Calculated properties

Compound, Space group, Case, Theory, Remark, Result, observed
K₅BrI₄, I4/mmm, -, PBEsol, -, static dielectric constant ε0 5.9, -
InLa₃Cd₂, P4/mmm, -, BEEF-vdW, doubtful: it includes the strain energy of another functional's geometry, E_f -0.39 eV/atom, -
Ni₂GdB₂C, I4/mmm, -, PBEsol, -, "near-Fermi-level density of states (DOS, window half-width ≈ 0.2 eV) 0.468 states/eV per atom; DOS spin polarization near EF -9.27 %; largest single-site spin moment (m_max) 6.819 Bohr magnetons", -
PtTe5, P2/m, -, PET-OMat-S (machine-learned potential), -, G_VRH 20.45 GPa; polycrystalline Young's modulus (Hill) 49.67 GPa; Voigt-Reuss-Hill Poisson ratio ν_VRH 0.214; aggregate compressional wave velocity VP 2.713 km s⁻¹; shear sound speed (polycrystalline) 1.636 km s⁻¹; Debye temperature from elastic wave velocities 173.0 K, -
La₂NaC₃O₉F, P6̄m2, -, SevenNet-l3i5 (machine-learned potential), -, E_f -2.39 eV/atom, -
orthorhombic perovskite GaLaO₃, -, [100]–[010] shear strain: +1.2%, r2SCAN, -, lowest zone-center optical phonon frequency (negative if imaginary) 60.58 cm-1; direction-averaged optical dielectric constant 4.633; long-wavelength index of refraction (isotropic average) 2.152, -
PtRh₅, P4/mmm, -, rSCAN, -, "near-Fermi-level density of states (DOS, window half-width ≈ 0.2 eV) 1.367 states/eV per atom", -
W3MoS5Se3, P3m1, +1.6% uniaxial strain along [11-20], r2SCAN+D3(BJ), -, mean strain normal to the load axis -0.298 %, -
Ge₃Ga₃Sb₃SeS₂, P31m, -, vdW-DF3-opt2, -, CBM effective mass 0.19 mₑ, -
Zn₃BaSi, R3m, lattice fixed to that of BaAu₃Si, r2SCAN, doubtful, "near-Fermi-level density of states (DOS, window half-width ≈ 0.2 eV) 0.533 states/eV per atom", -
Heusler Ru₂VSi, -, -, WC, not the ground state, "near-Fermi-level density of states (DOS, window half-width ≈ 0.2 eV) 0.815 states/eV per atom; average vF 1.972 10⁵ m/s; DOS spin polarization near EF 75.15 %; largest single-site spin moment (m_max) 0.818 Bohr magnetons", -
Bi₂Ni, C2/m, at 1.5 GPa, WC, -, "near-Fermi-level density of states (DOS, window half-width ≈ 0.2 eV) 0.449 states/eV per atom", -
Y₃H₃I₂ClBr₃, Cm, -, rVV10, -, lowest zone-center optical phonon frequency (negative if imaginary) 80.92 cm-1, -
InTiHf₃, Imm2, -, TPSS, -, "near-Fermi-level density of states (DOS, window half-width ≈ 0.2 eV) 1.099 states/eV per atom", -
AlScN₂, P4̄m2, (110) in-plane biaxial strain of +1%, AM05, -, E_strain 1.038 meV/atom; mean in-plane stress (negative in compression) 1.435 GPa, -
Cu2IrZn, P4/mmm, -, HSE03, -, computed VBM–CBM gap 0.00 eV, -
CoMn₃Rh₂Ti₆, I4mm, -, MACE-MPA-0 (machine-learned potential), -, bulk modulus B0 174 GPa, -
Al₃B₂As₅, I4̄m2, -, DD-r2SCANH, -, computed minimum direct band gap 1.371 eV, -
Al₂Co₃Ti, P4/mmm, -, PET-OMat-S (machine-learned potential), -, average volume per atom 12.2 Å³ per atom, -
NaMgAs, F-43m, -, HSE06, -, computed minimum direct band gap 1.715 eV, -
TiZrBa₂O₆, Fm3̄m, -1.5% uniaxial strain parallel to [111], TM, -, E_strain 2.669 meV/atom; uniaxial stress (tension positive) -3.900 GPa, -
gamma-H4NBr, P4/nmm, -, LDA, -, highest zone-center phonon frequency of the computed cell 3039 cm-1, -
Zr₂MgC, R3̄m, -, r2SCAN+SOC, -, computed VBM–CBM gap 0.00 eV, -
CdI2-type SiS2, P-3m1, +2.25% uniaxial strain along [11-20], HSE06+D3(BJ), without LO-TO splitting, ω_max(Γ) 591 cm-1, "unstrained SiS2 (bulk chain structure of edge-sharing tetrahedra, Ibam): highest zone-centre phonon = 630 cm⁻¹ (Raman)"